formula  symmetry  case  functional  remark  result  measured
Hf2TiVO8  C2/m  biaxially strained by -2.4% in the (001) plane  PBEsol  doubtful  near-Fermi-level density of states (DOS, window half-width ≈ 0.4 eV) 0.278 states/eV per atom; spin polarisation near the Fermi level 96.80 %; strain energy Es 12.04 meV/atom  -
LaYRu6Sn4  P6/mmm  -  LDA  -  near-Fermi-level density of states (DOS, window half-width ≈ 0.4 eV) 1.144 states/eV per atom; max. atomic spin moment ms 0.000 Bohr magnetons  -
Pb3Si3C4Ge2  P3m1  pressure: 20 GPa  RPBE  -  near-Fermi-level density of states (DOS, window half-width ≈ 0.4 eV) 0.169 states/eV per atom  -
TaAlN2  P-6  -  TPSS  -  near-Fermi-level density of states (DOS, window half-width ≈ 0.4 eV) 0.205 states/eV per atom  -
NbTi3O8  C2/m  +2.4% biaxial strain in the (001) plane  PBE  doubtful  near-Fermi-level density of states (DOS, window half-width ≈ 0.4 eV) 0.372 states/eV per atom  -
TaSbI  P-6m2  -  r2SCAN+D3(BJ)  -  near-Fermi-level density of states (DOS, window half-width ≈ 0.4 eV) 0.700 states/eV per atom  -
In3Cu5O4  Pm  at 4 GPa  PBE  -  near-Fermi-level density of states (DOS, window half-width ≈ 0.4 eV) 0.180 states/eV per atom  -
CoPdNi2Si8  Cm  -  LDA  -  near-Fermi-level density of states (DOS, window half-width ≈ 0.4 eV) 0.222 states/eV per atom  -
YFe3  R-3m  biaxially strained by -0.8% in the (0001) plane  PBE  -  near-Fermi-level density of states (DOS, window half-width ≈ 0.4 eV) 1.017 states/eV per atom; spin polarisation near the Fermi level -16.69 %; max. atomic spin moment ms 2.205 Bohr magnetons; strain energy Es 1.236 meV/atom; average in-plane stress (σxx + σyy)/2 (tensile > 0) -1.529 GPa  unstrained YFe3 (R-3m): ordered moment 1.77 μB (polycrystal, for Fe, 2 K, mean over Fe sites)
HfNb2TiO8  Pm  pressure: 4 GPa  LAK  -  near-Fermi-level density of states (DOS, window half-width ≈ 0.4 eV) 0.422 states/eV per atom  -
HfTi5N6  P2/m  -  MS2  -  near-Fermi-level density of states (DOS, window half-width ≈ 0.4 eV) 0.391 states/eV per atom  -
W3ReS2Se6  Pm  -  PBE+D3(BJ)  -  near-Fermi-level density of states (DOS, window half-width ≈ 0.4 eV) 0.207 states/eV per atom  -